With r2SCAN, we obtain for Cu13Ga2 (space group No. 2) a cell volume per atom of 11.8 Å³ per atom.
With r2SCAN+rVV10, we obtain for Tl2OsBr4Cl2 (space group C2/m) a cell volume per atom of 27.9 Å³ per atom.
With r2SCAN, we obtain for PbCu4(SeO3)4Br2 (space group C2/c) a cell volume per atom of 16.3 Å³ per atom.
With r2SCAN, we obtain for SrPdGa4 (space group No. 63) a cell volume per atom of 19.6 Å³ per atom.
Calculations on Yb2ZnOsO6 (space group No. 12) with r2SCAN yield a cell volume per atom of 11.7 Å³ per atom.
Calculations on Zr3Ir7Si4 (space group No. 12) with r2SCAN yield a cell volume per atom of 15.3 Å³ per atom.
When Cs2ReCl6 (Fm-3m) is measured, the volume is 29.96 Å³/atom (diffraction). With r2SCAN+rVV10, we obtain for Cs2ReCl6 (space group No. 225) a cell volume per atom of 29.2 Å³ per atom.
Calculations on InVF6 (space group R-3) with r2SCAN+U yield a cell volume per atom of 13.6 Å³ per atom.
With r2SCAN, we obtain for VNiPt3 (space group No. 15) a cell volume per atom of 14.0 Å³ per atom.
With r2SCAN, we obtain for LaPtGa2 (space group Cmcm) a cell volume per atom of 20.9 Å³ per atom.
Calculations on Zn2MnF6 (space group No. 146) with r2SCAN+U yield a cell volume per atom of 12.9 Å³ per atom.
Calculations on Y2Ru3Ir (space group R-3m) with r2SCAN yield a cell volume per atom of 17.7 Å³ per atom.
With r2SCAN, we obtain for YMoB3 (space group No. 11) a cell volume per atom of 11.5 Å³ per atom.
Calculations on YZn2Si2 (space group No. 139) with r2SCAN yield a cell volume per atom of 17.3 Å³ per atom.
Calculations on Li2FeI4 (space group No. 111) with r2SCAN+U+rVV10 yield a cell volume per atom of 34.5 Å³ per atom.
Calculations on AgCu2SnTe4 (space group I-42m) with r2SCAN+rVV10 yield a cell volume per atom of 28.7 Å³ per atom.